DFT results

| crystal | symmetry | case | lab value | method | remark | result |
|---|---|---|---|---|---|---|
| Ga₇Ti | Fm-3m | -1% (001) biaxial strain | - | PBEsol+DMFT | - | largest lasting moment of a d shell in the paramagnet 0.198 μB; largest instantaneous moment of a d shell 1.675 μB; mass enhancement of the quasiparticles 1.096 |
| F₆Li₂Te | P-31m | P-31m chemical order, 33% hetero-pairs | - | WC | doubtful: it includes the strain energy of another functional's geometry | formation energy -1.97 eV per atom |
| Ba₂IrO₆Sr | Fm-3m | - | - | r²SCAN | - | lattice constant a 8.592 Å; density 6.813 g/cm³; mean distance to the nearest neighbour 2.197 Å |
| InBiS2 | R-3m | - | - | WC | - | volume 25.8 Å³ per atom |
| KLiNb₂O₆ | Amm2 | - | - | HSE | - | volume 12.6 Å³ per atom |
| FeIr₄Si₂ | R-3m | - | - | TPSS | - | magnetic moment 0.57 μB per atom |
| As₂GaIn₂P | Imm2 | - | - | MACE-MPA-0 (machine-learned potential) | without LO-TO splitting | highest zone-center phonon 309 cm⁻¹ |
| Cu₃SSeTl₂ | R3m | - | - | r²SCAN | - | density of states within about 0.2 eV of the Fermi level 0.241 states/eV per atom; shear modulus (Hill average) 15.89 GPa; Young's modulus (Hill average) 40.93 GPa; elastic constant C11 52.91 GPa; elastic constant C12 24.63 GPa; elastic constant C13 20.66 GPa |
| YbScRh2Te2 | P-4m2 | - | - | r2SCAN-L | - | volume 21.8 Å³ per atom |
| Al₂C₃W₅ | R-3m | - | - | rVV10+SOC | - | density of states within about 0.2 eV of the Fermi level 0.661 states/eV per atom |
| PbSnS3 | Pm-3m | at 12 GPa | - | GGA-PBEsol | - | density of states within about 0.2 eV of the Fermi level 0.257 states/eV per atom; shear modulus (Hill average) 45.84 GPa; Young's modulus (Hill average) 121.4 GPa; elastic constant C11 222.5 GPa; elastic constant C12 61.80 GPa; elastic constant C44 30.91 GPa |
| Au2Sb3 | P63/mmc | - | - | r²SCAN | - | density of states within about 0.2 eV of the Fermi level 0.476 states/eV per atom; elastic constant C11 83.90 GPa; elastic constant C12 95.75 GPa; elastic constant C13 78.64 GPa; elastic constant C33 88.01 GPa; elastic constant C44 -18.43 GPa |
| Ca2ZrO2Se2 | I4/mmm | - | - | r²SCAN | - | hole mass (harmonic mean over directions) 0.440 m_e; shear modulus (Hill average) 55.95 GPa; Young's modulus (Hill average) 136.9 GPa; elastic constant C11 228.9 GPa; elastic constant C12 72.64 GPa |
| Ge2N2O | Cmc21 | -1.5% uniaxial strain along [100] | Ge2N2O (phase not stated): refractive index = 1.8 (film, GeO2 layer nitrided by long ammonia anneal) | HSE06+BSE | - | refractive index at 589 nm with excitons 2.083 |
| PtSn₄ | Ccce | - | volume = 23.39 Å³/atom (diffraction) | HSE12s | - | volume 23.5 Å³ per atom |
| CoGeSi | Pnma | - | - | MACE-MPA-0 (machine-learned potential) | - | bulk modulus 128 GPa |
| La₄O₇Pd | C2/m | +1% strain along the [001] axis, no transverse cell relaxation | - | PET-OMAD-S (machine-learned potential) | - | energy relative to the unstrained cell 0.843 meV/atom; uniaxial stress, positive in tension 1.589 GPa |
| CdHgSTe | R3m | in the unit cell of HgZnSTe | - | optB88-vdW | - | density of states within about 0.2 eV of the Fermi level 0.059 states/eV per atom |
| B₂LaRu₃ | P6/mmm | - | - | GGA-PBEsol | - | density of states within about 0.2 eV of the Fermi level 0.689 states/eV per atom |
| BaLaNiSbO6 | Cm | at 2 GPa | - | PBE0-1/3 | - | magnetic moment 0.20 μB per atom |
| Al₃Pd₇ | C2/m | -2.4% (010) biaxial strain | - | GGA-PBEsol | - | volume 13.9 Å³ per atom |
| Sb₂Te₃ (antimony tritelluride) | R-3c | - | Sb2Te3 (R-3m): density = 6.5 g/cm³ (300 K) | r²SCAN | - | lattice constant a 7.684 Å; lattice constant c 21.28 Å; density 5.735 g/cm³; mean distance to the nearest neighbour 3.023 Å |
| Ga₂S₇Si₂ | C2/m | - | - | HSE | doubtful: it includes the strain energy of another functional's geometry | formation energy -0.45 eV per atom |
| Ba2AlGaSn2H2 | P3m1 | +1.5% uniaxial strain along [0001] | - | r²SCAN | - | lattice constant a 4.568 Å; lattice constant c 21.78 Å; density 5.152 g/cm³; mean distance to the nearest neighbour 2.215 Å; shortest distance from Sn to its first shell of neighbours 2.704 Å; longest distance from Sn to its first shell of neighbours 2.723 Å |
| CSe₂ (carbon diselenide) | P-3m1 | - | - | r2SCAN+rVV10 | - | density of states within about 0.2 eV of the Fermi level 0.572 states/eV per atom; mean Fermi velocity 6.142 10⁵ m/s; energy relative to the Pnma structure 765.7 meV/atom |
| Gd₂C (digadolinium carbide) | R-3m | -3% strain along the [0001] axis, no transverse cell relaxation | unstrained Gd2C (anti-CdCl2-type layered rhombohedral, R-3m): saturation moment per atom = 5.2 μB (single crystal, 2 K, vibrating sample magnetometry) | r²SCAN | - | magnetic moment 5.22 μB per atom |
| CdCs₄Ge₂Zn | C2/m | - | - | r2SCANh | - | calculated smallest direct gap 0.984 eV |
| alpha′-Ag3In | Pm-3m | +1.2% uniaxial strain along [110] | unstrained Ag3In (Pm-3m): volume = 17.79 Å³/atom (diffraction) | vdW-DF2 | - | volume 21.7 Å³ per atom |
| MgPb4S4Se | R3m | - | - | mBEEF | - | calculated band gap 0.82 eV |
| CoFeGeTi | F-43m | in the unit cell of CrFeCoGe | - | WC | - | density of states within about 0.2 eV of the Fermi level 0.510 states/eV per atom; mean Fermi velocity 2.150 10⁵ m/s; spin polarisation near the Fermi level 96.92 %; largest spin moment on one atom 0.600 μB |
| Cu₂Se₅Sr₂Ti | C2/m | - | - | PET-OMat-S (machine-learned potential) | - | bulk modulus 47 GPa |
| BaZrSn2O7 | C2 | - | - | AM05 | - | calculated smallest direct gap 2.705 eV |